Calculations on Ca<sub>3</sub>SrS (space group Pm-3m) with GGA-PBEsol (remark: doubtful) yield a density of states within about 0.2 eV of the Fermi level of 0.664 states/eV per atom. With GGA-PBE, we obtain for LaAuCdCu (space group F-43m) (at 4 gigapascals) a density of states within about 0.2 eV of the Fermi level of 0.858 states/eV per atom and a mean Fermi velocity of 4.615 10⁵ m/s. Calculations on fcc calcium (space group Fm-3m) (uniaxial [001] strain of -2%) with RPBE yield a density of states within about 0.2 eV of the Fermi level of 1.315 states/eV per atom, an energy relative to the unstrained cell of 0.402 meV/atom and a uniaxial stress, positive in tension of -0.145 GPa. With RPBE, we obtain for TiWO<sub>5</sub> (space group Amm2) (-1.2% (001) biaxial strain) a density of states within about 0.2 eV of the Fermi level of 0.081 states/eV per atom. With rSCAN, we obtain for TiIrSi<sub>4</sub> (space group Amm2) a density of states within about 0.2 eV of the Fermi level of 0.429 states/eV per atom. With WC, we obtain for TaMoCSi (space group R3m) (+1.6% (0001) biaxial strain) a density of states within about 0.2 eV of the Fermi level of 0.799 states/eV per atom and a mean Fermi velocity of 3.654 10⁵ m/s. Calculations on MgAgB<sub>2</sub> (space group P-6m2) (at 6 gigapascals) with GGA-PBE yield a density of states within about 0.2 eV of the Fermi level of 0.285 states/eV per atom and a mean Fermi velocity of 7.791 10⁵ m/s. Calculations on Si<sub>4</sub>C (space group C2/m) (at 3 gigapascals) with GGA-PBE yield a density of states within about 0.2 eV of the Fermi level of 0.079 states/eV per atom. Calculations on SnWS<sub>4</sub> (space group P2/m) with LDA (remark: doubtful) yield a density of states within about 0.2 eV of the Fermi level of 0.262 states/eV per atom. Calculations on Hf<sub>2</sub>Ta<sub>2</sub>NbC<sub>5</sub> (space group R-3m) (+2% (0001) biaxial strain) with GGA-PBE yield a density of states within about 0.2 eV of the Fermi level of 0.254 states/eV per atom, an energy relative to the unstrained cell of 16.92 meV/atom and a mean in-plane stress, positive in tension of 11.39 GPa. With GGA-PBE, we obtain for WSiO<sub>4</sub> (space group F-43m) (at 1.5 gigapascals) a density of states within about 0.2 eV of the Fermi level of 0.863 states/eV per atom. With r²SCAN, we obtain for YbNi<sub>2</sub>SiGe (space group I4mm) (under +6.75% shear between [100] and [001]) a density of states within about 0.2 eV of the Fermi level of 0.572 states/eV per atom. With revPBE, we obtain for TiVW (space group Imma) (at the lattice parameters of ZrVW) a density of states within about 0.2 eV of the Fermi level of 1.586 states/eV per atom. Calculations on AlCu (space group P-6m2) (uniaxial [1-100] strain of -1%) with r²SCAN yield a density of states within about 0.2 eV of the Fermi level of 0.221 states/eV per atom and a mean Fermi velocity of 8.496 10⁵ m/s. Calculations on C11b HfPd<sub>2</sub> (+2.4% (001) biaxial strain, out-of-plane dimension fixed) with GGA-PBE yield a density of states within about 0.2 eV of the Fermi level of 0.606 states/eV per atom, a mean Fermi velocity of 4.203 10⁵ m/s, an energy relative to the unstrained cell of 19.19 meV/atom and a mean in-plane stress, positive in tension of 7.628 GPa. Calculations on Mn2IrCoGe2 (space group P-6m2) with GGA-PBE yield a density of states within about 0.2 eV of the Fermi level of 0.702 states/eV per atom, a spin polarisation near the Fermi level of -3.00 % and a largest spin moment on one atom of 2.636 μB. Calculations on fct iron platinum (-1.6% (001) biaxial strain) with WC yield a density of states within about 0.2 eV of the Fermi level of 0.616 states/eV per atom, a mean Fermi velocity of 5.223 10⁵ m/s, a spin polarisation near the Fermi level of -31.62 %, a largest spin moment on one atom of 2.788 μB, an energy relative to the unstrained cell of 8.459 meV/atom and a mean in-plane stress, positive in tension of -6.476 GPa. When FePt (P4/mmm) is measured, the ordered moment is 2.8 μB (for Fe, by neutron diffraction, on a bulk sample). With GGA-PBEsol, we obtain for an atomically thin sheet of TiSnSe<sub>4</sub> (in-plane strain: +4.8%, biaxial) (remark: doubtful) a density of states within about 0.2 eV of the Fermi level of 0.355 states/eV per atom. Calculations on rock-salt lutetium monoselenide with PBE+D3(BJ) yield a density of states within about 0.2 eV of the Fermi level of 0.459 states/eV per atom and a mean Fermi velocity of 8.873 10⁵ m/s. With rev-vdW-DF2, we obtain for MgReAs2 (space group R3m) a density of states within about 0.2 eV of the Fermi level of 0.877 states/eV per atom and a mean Fermi velocity of 2.600 10⁵ m/s. With r²SCAN, we obtain for Sn3Se4Te2 (space group P-3m1) (-1% biaxial strain in the (0001) plane) (remark: doubtful: the k-mesh, or the interpolation on it, may be too coarse) a density of states within about 0.2 eV of the Fermi level of 0.218 states/eV per atom. With optB86b-vdW, we obtain for TiNb<sub>2</sub>TaC<sub>4</sub> (space group P2/m) (+1.6% (010) biaxial strain, out-of-plane dimension fixed) a density of states within about 0.2 eV of the Fermi level of 0.360 states/eV per atom. With vdW-DF2, we obtain for VZrSe<sub>4</sub> (space group P-6m2) (at the lattice parameters of VReSe<sub>4</sub>) a density of states within about 0.2 eV of the Fermi level of 0.292 states/eV per atom, a spin polarisation near the Fermi level of -21.19 % and a largest spin moment on one atom of 1.007 μB. Calculations on Cd<sub>3</sub>Y<sub>2</sub>Pb<sub>3</sub> (space group P-6m2) with PW91 yield a density of states within about 0.2 eV of the Fermi level of 0.536 states/eV per atom. Calculations on Rb (space group Im-3m) (+2% uniaxial strain along [001]) with GGA-PBEsol yield a density of states within about 0.2 eV of the Fermi level of 0.887 states/eV per atom, a mean Fermi velocity of 7.296 10⁵ m/s, an energy relative to the unstrained cell of -0.235 meV/atom and a uniaxial stress, positive in tension of -0.032 GPa. With LDA, we obtain for VSnPtSe6 (space group P3m1) (+1% uniaxial strain along [11-20]) a density of states within about 0.2 eV of the Fermi level of 0.385 states/eV per atom, a spin polarisation near the Fermi level of 71.96 % and a largest spin moment on one atom of 1.555 μB. Calculations on ZrTi<sub>2</sub>Cd<sub>2</sub>Sn<sub>2</sub> (space group Fmmm) with LDA yield a density of states within about 0.2 eV of the Fermi level of 0.742 states/eV per atom. With r²SCAN, we obtain for ordered NiSi<sub>0.75</sub>Ge<sub>0.25</sub> (space group Pm) (-3.6% (010) biaxial strain) a density of states within about 0.2 eV of the Fermi level of 0.245 states/eV per atom and a mean in-plane stress, positive in tension of -6.720 GPa. Calculations on CsB2C6 (space group Amm2) (-0.8% uniaxial strain along [010]) with GGA-PBE (remark: doubtful: the k-mesh, or the interpolation on it, may be too coarse) yield a density of states within about 0.2 eV of the Fermi level of 0.223 states/eV per atom. With SCAN, we obtain for CoNiSi<sub>4</sub> (space group R-3m) (-1% (0001) biaxial strain) a density of states within about 0.2 eV of the Fermi level of 0.166 states/eV per atom. With r2SCAN+D3(BJ), we obtain for beta′-AgCd a density of states within about 0.2 eV of the Fermi level of 0.237 states/eV per atom and a mean Fermi velocity of 16.16 10⁵ m/s. With GGA-PBEsol, we obtain for ordered CrSe<sub>0.5</sub>Te<sub>0.5</sub> (space group Pmn2<sub>1</sub>) (uniaxial [100] strain of +1.6%) a density of states within about 0.2 eV of the Fermi level of 0.698 states/eV per atom, a largest spin moment on one atom of 3.266 μB, an energy relative to the unstrained cell of 0.771 meV/atom and a uniaxial stress, positive in tension of 0.735 GPa.